Simulation summary

According to PBE, Sc2Sb (space group P4/nmm) has a maximum on-site magnetic moment of 0.25 μ_B, a J_s of 0.05 T, a magnitude of the spin polarisation of the Fermi-level density of states of 14 % and a FM stabilisation energy against the most favourable competing order of 1 meV per magnetic atom.

In experiments on HgCl2 (Pnma), the band gap is 4.4 eV and the density is 5.44 g/cm³ (293 to 298 K). At the HSE06+D3 level, mercuric chloride (HgCl2) (space group P-3m1) shows a calculated minimum direct band gap of 3.52 eV, a ρ of 6.03 g/cm^3 and a decomposition energy ΔE_d (compound minus competing phases) of 46 meV per atom.

According to r2SCAN, Ca3Mg4Ge4 (space group Immm) has a formation enthalpy of -0.6 eV per atom.

According to r²SCAN+rVV10, Na3ErCl6 (space group Fddd) has a formation enthalpy of -2.4 eV per atom.

According to r2SCAN, Ca6SnSbO2 (space group Fm-3m) has an average volume per atom of 22 Å^3/atom.

According to r2SCAN, SrCuPS4 (space group Ama2) has a magnetization M of 0.0 μ_B/atom.

In the lab, ThPd3 (P63/mmc) shows a formation enthalpy of -344.4 kJ/mol (high-temperature direct synthesis calorimetry). At the r2SCAN level, ThPd3 (space group Pm-3m) shows a formation enthalpy of -0.9 eV per atom.

According to VASP (PBEsol with hybrid band edges), ZnSe, doped with 10^15.87 cm⁻³ Li, grown at 1000 °C with anion share 0.45 has a log10 of the hole concentration in cm⁻³ of 15.71, a base-10 logarithm of the equilibrium solubility in cm⁻³ of 20.82 and a dopant supersaturation of -1.18 eV.

At the VASP (LDA) level, gallium ejected from its lattice site in GaSb under an applied strain of +2% shows a barrier height for the return path of 0.415 eV and a defect-pair relaxation volume of -3.11 Å3.

According to PBEsol, at the excited state's structure, BaSrP2O7 (space group Cmc2_1) has an energy depth of the 5d state of trivalent cerium below the conduction-band edge of 1.20 eV.

At the r2SCAN level, ScMg2Al20 (space group Cmmm) shows an average volume per atom of 17 Å^3/atom.

At the DFT code (PBE) level, Zr on nitride planes Al·Al·Al·Al·Al·Al·Ga on GaN at −1.5% strain, In in channel plane 2 (remark: planes in order from the GaN) shows a n_s of 10.2 10¹²/cm², a mean height of the potential barrier of 1.93 eV, a min. buckling of a nitride atomic layer of 0.60 Å, a 2DEG depth of 3.85 Å and a subband spacing of 0.939 eV.

Experiment gives GeSe0.5S0.5 (alloy, Pnma) a band gap of 1.28 eV (optical absorption). At the HSE06 level, ordered GeSe0.5S0.5 (space group P2_1/m) shows a calculated energy gap of 1.5 eV.

At the PET-MAD (on structures that it relaxed, not DFT) level, Zr3Sn2C2(0001) surface (space group P-3m1) shows a MLIP activation barrier E_a for H2 dissociation from the gas phase at MLIP-optimized geometries of 0.58 eV and an energy barrier for H2(ads) dissociation from a machine learning force field (MLFF), with structures optimised by the same model of 0.77 eV.

According to our DFT code (PBEsol), Ru: the Ru(0001) surface with 1 Cl, 1 O and 2 H added, structure 45da2a has a relative energy (starting structure = 0) of -0.19 eV.

According to r2SCAN, the (101) surface of AcPt2Si2 (space group P4/nmm) has a surface energy of 1.3 J/m^2.

At the r2SCAN level, Li2InGaS4 (space group P2_1) shows a formation enthalpy of -1.2 eV per atom.

At the r²SCAN+rVV10 level, PbLaBiO6 (space group P312) shows a formation enthalpy of -1.8 eV per atom.

At the RPBE level, CoNiGa2Ge(11-20) surface (space group P3m1) shows a DFT (RPBE) adsorption energy for H* of -0.14 eV, a DFT (RPBE) adsorption energy for S* of -0.90 eV and a hydrogen adsorption energy minus sulfur adsorption energy calculated with the RPBE functional of 0.76 eV.

According to HSE06+D3, defect chalcopyrite zinc aluminum selenide has a magnetization M of 0.0 μ_B/atom.

At the r²SCAN+rVV10 level, Li2PdCl6 (space group P-31m) shows an average volume per atom of 20 Å^3/atom.

According to r²SCAN+rVV10, HgCr2O7 (space group C2) has a ρ of 4.38 g/cm^3, a decomposition energy ΔE_d (compound minus competing phases) of 34 meV per atom and a cohesion energy of 4.28 eV per atom.

According to r²SCAN+rVV10, the (110) surface of RbCoS2 (space group C2/c) has a surface energy of 0.3 J/m^2.

At the r2SCAN level, ordered CoGa0.5Al0.5 (space group Fm-3m) shows a magnetization M of 0.0 μ_B/atom.

According to r²SCAN+rVV10, CsKMg2Cl6 (space group P-6m2) has a magnetization M of 0.0 μ_B/atom.

According to r2SCAN, NbPtSi(210) surface (space group Pnma) has a WF of 4.7 eV.

According to r2SCAN, CaYS2 (space group P4/nmm) has a magnetization M of 0.0 μ_B/atom.

At the HSE06 level, the complex of one Sr impurity and an adjacent vacancy (CN = 4 vacant site) in polar-phase HfO2 with Δμ(O) = −2 eV shows a first-electron trap depth of 1.90 eV, an ionic relaxation energy for the first excess electron of 1.31 eV, a correlation energy (U) of 0.375 eV and a binding energy of 1.79 eV.

According to vdW-DF3-opt2, melilite-type Pb2ZnSi2O7 has an average volume per atom of 14 Å^3/atom.

According to r²SCAN+rVV10, LiTlF4 (space group I4_1/a) has an average volume per atom of 12 Å^3/atom.

According to r2SCAN, ErSF (space group P4/nmm) has a formation enthalpy of -3.4 eV per atom.

According to r2SCAN, NiCu2Al4 (space group R-3m) has an average volume per atom of 14 Å^3/atom.